Mg2Rh2Ga3 (C2/m, monoclinic) by r2SCAN -> density of states within about 0.4 eV of the Fermi level 0.327 states/eV per atom
La2Pd4Sb2AsP (P21/m), 2 + 2 superlattice by r2SCAN+SOC -> density of states within about 0.4 eV of the Fermi level 0.367 states/eV per atom
AuAlS2 (P3m1) by HSE06 (remark: doubtful) -> mean electron mass 0.19 electron masses
L10 TiIr by vdW-DF3-opt1 -> volume 15 Å³ per atom [measured: volume 15.21 Å³/atom (diffraction)]
Cr2Co (Fd-3m, cubic) by PBEsol+DMFT -> largest lasting moment of a d shell in the paramagnet 0.374 μB, largest instantaneous moment of a d shell 1.905 μB, mass enhancement of the quasiparticles 1.463
HfTiO (P2/m), 1 + 1 superlattice by PBEsol -> computed band gap 0.0 eV
ScTiRuCo (P4mm, tetragonal) by PBEsol+DMFT -> computed band gap 0.0 eV
BaCaCu2AsSb (Pmma, orthorhombic), 1:1 superlattice by r2SCAN -> energy of formation -0.8 eV per atom
MgZnO2 (P4/mmm, tetragonal), 1:1 superlattice by vdW-DF -> volume 10 Å³ per atom
Zr4In2AlGa (Cmmm, orthorhombic), 1:1 superlattice by r2SCAN (remark: doubtful: differences from other cells or methods may come from unequal k-meshes, smearings or other settings) -> reflectance at 589 nm 47.17 %, refractive index at 589 nm 3.123, extinction coefficient at 589 nm 2.578, refractive index at 193 nm 1.629, extinction coefficient at 193 nm 2.550
Mg4Ta2Pd3Pt3 (Pmma), 2 + 2 superlattice by PBEsol -> density of states within about 0.4 eV of the Fermi level 0.442 states/eV per atom
tetragonal GeP (I4mm, tetragonal) by LDA -> volume 17 Å³ per atom [measured: GeP (C2/m): volume 20.75 Å³/atom (90 K, diffraction)]
Nb6GaPt (Pm-3, cubic) by vdW-DF-cx (remark: doubtful: it includes the strain energy of another functional's geometry) -> energy of formation -0.3 eV per atom
Pt2Al (I4/mmm) by vdW-DF-cx -> energy of formation -0.8 eV per atom [measured: Pt2Al (Pmma): formation enthalpy -264 kJ/mol, or -0.9121 eV/atom (quoted from the de Boer 1988 and Pretorius 1991 compilations)]
FeN2 (Pnnm, orthorhombic) by mBEEF -> volume 8 Å³ per atom
alpha-cristobalite GeO2 (P41212) by HSE06 -> mean electron mass 0.45 electron masses